{"formula": "In4SnS4 (indium tin sulfide)", "sg": "No. 205", "xc": "DFT-HSE06", "calculated least direct gap [eV]": 2.08, "calculated band gap with spin-orbit coupling [eV]": 2.01, "density [g/cm³]": 4.71, "energy above competing phases [meV/atom]": -26, "experiment": "In4SnS4 (cubic): density 4.981 g/cm³ (calculated from X-ray cell)"}
{"formula": "EuMoO4", "sg": "I41/a", "xc": "r2SCANh", "formation energy [eV per atom]": -2.73}
{"formula": "HfTaN3 (hafnium tantalum nitride)", "sg": "No. 62", "xc": "DFT-r2SCAN", "calculated band gap [eV]": 0.00}
{"formula": "intermetallic MoCr7(12-32) surface", "sg": "No. 166", "xc": "DFT-r2SCAN", "surface energy [J/m²]": 2.89}
{"formula": "Y3Au4Al7", "sg": "C2/m", "xc": "DFT-r2SCAN", "shear modulus [GPa]": 62, "Young's modulus [GPa]": 155}
{"formula": "bismuth copper oxytelluride", "sg": "No. 129", "xc": "DFT-r2SCAN", "formation energy [eV per atom]": -0.60}
{"formula": "intermetallic Mg5GaSn(10-1) surface", "sg": "No. 12", "xc": "RPBE", "adsorption energy of H by RPBE [eV]": -0.26}
{"formula": "ordered Hg0.0625Zn0.9375AlON", "sg": "No. 8", "xc": "r2SCANh", "net magnetic moment [μB per atom]": 0.00}
{"formula": "Zr2InN", "sg": "P63/mmc", "case": "(0001) surface", "xc": "DFT-r2SCAN", "remark": "on the Zr side of (0001), next to Zr", "barrier to splitting adsorbed N2 in r2SCAN [eV]": 0.69, "energy of N2's fragments side by side in r2SCAN [eV]": -5.79}
{"formula": "intermetallic KZnBi(11-21) surface", "sg": "No. 187", "xc": "RPBE", "surface energy [J/m²]": 0.23}
{"formula": "Sb2Si3O9", "sg": "No. 176", "case": "scheme: MBD-FI, parts: layers", "xc": "HSE06+TS (on r2SCAN+D4's structures)", "exfoliation energy in HSE06+TS [meV/Å²]": 40.09}
{"formula": "B82-Zr2Al", "sg": "No. 194", "xc": "DFT-r2SCAN", "root-mean-square Fermi velocity [10⁵ m/s]": 3.83, "plasma frequency along a [eV]": 3.47, "plasma frequency along b [eV]": 3.47, "plasma frequency along c [eV]": 4.68}
{"formula": "In2WO6", "sg": "P212121", "xc": "DFT-HSE06", "calculated band gap [eV]": 4.26}
{"formula": "intermetallic Mn3Al5(001) surface", "sg": "No. 123", "xc": "DFT-r2SCAN", "surface energy [J/m²]": 1.34}
{"formula": "HgZn2Te3 (mercury zinc telluride)", "sg": "No. 9", "xc": "derived from a search for surface states (r2SCAN+rVV10)", "remark": "may differ on a face or cut of like energy", "share of the crystal's semilocal gap that the face keeps [%]": 100}
{"formula": "Li2ReBr6", "sg": "P-31m", "xc": "r2SCAN+rVV10", "volume [Å³ per atom]": 25.6}
{"formula": "Hf3BN2", "sg": "No. 71", "xc": "DFT-r2SCAN", "surface energy of the lowest termination of the easiest face at the N-rich limit [J/m²]": 1.67, "work function of the lowest termination of the easiest face at the N-rich limit [eV]": 3.11}
{"formula": "rock-salt barium selenide", "sg": "No. 225", "xc": "DFT-HSE06", "calculated least direct gap [eV]": 3.04, "calculated band gap with spin-orbit coupling [eV]": 2.66, "experiment": "smallest direct gap 3.66 eV (NaCl structure, 2 K, at X), band gap 3.6 eV"}
{"formula": "RbPdCd3", "sg": "Imma", "xc": "r2SCAN+rVV10", "calculated band gap [eV]": 0.00}
{"formula": "Cu2Se3 (copper selenide)", "sg": "No. 15", "xc": "DFT-HSE06", "volume [Å³ per atom]": 21.8}
{"formula": "ordered Mg0.25Zn0.75Se", "sg": "No. 121", "xc": "a search for surface states (r2SCAN)", "remark": "may differ on a face or cut of like energy", "calculated reach of empty surface states into the gap [eV]": 0.00, "calculated reach of filled surface states into the gap [eV]": 0.02, "calculated part of the gap that surface states fill [eV]": 0.02}
{"formula": "Ca2NiB (calcium nickel boride)", "sg": "No. 187", "xc": "DFT-r2SCAN", "density [g/cm³]": 3.20, "cohesive energy [eV/atom]": 3.86, "states at Fermi level [per eV per atom]": 0.339}
{"formula": "Al2TeSe2", "sg": "No. 9", "xc": "DFT-r2SCAN", "volume [Å³ per atom]": 27.5}
{"formula": "MgB4", "sg": "Pnma", "xc": "DFT-r2SCAN", "formation energy [eV per atom]": -0.18, "experiment": "formation enthalpy -105.02 kJ/mol (powder, 298.15 K, equilibrium pressure)"}
{"formula": "lead polonide(110) surface", "sg": "No. 225", "xc": "r2SCAN+rVV10", "surface energy [J/m²]": 0.41}
{"formula": "Ga2GeTe", "sg": "I-42d", "xc": "DFT-HSE06", "calculated band gap [eV]": 1.14}
{"formula": "intermetallic TiCd(001) surface", "sg": "No. 129", "xc": "DFT-r2SCAN", "surface energy [J/m²]": 0.95}
{"formula": "CsSrFe4As4", "sg": "P4/mmm", "xc": "DFT-r2SCAN", "calculated band gap [eV]": 0.00, "experiment": "band gap 0 eV (1144, a metal, no gap)"}
{"formula": "Nd4C2O", "sg": "R-3m", "xc": "r2SCAN+D4", "barrier to sliding [meV/Å²]": 1.70, "barrier to sliding, at the harder gap if there are two [meV/Å²]": 1.70}
{"formula": "Th5Si4 (thorium silicide)", "sg": "No. 92", "case": "(100) facet", "xc": "DFT-r2SCAN", "surface energy [J/m²]": 1.34}
{"formula": "CaHgO2 (calcium mercury oxide)", "sg": "No. 166", "xc": "DFT-HSE06", "calculated least direct gap [eV]": 4.21, "calculated band gap with spin-orbit coupling [eV]": 3.70}
{"formula": "BiGaSe3 (bismuth gallium selenide)", "sg": "No. 40", "xc": "r2SCAN+D4", "density [g/cm³]": 5.87, "energy above competing phases [meV/atom]": 31}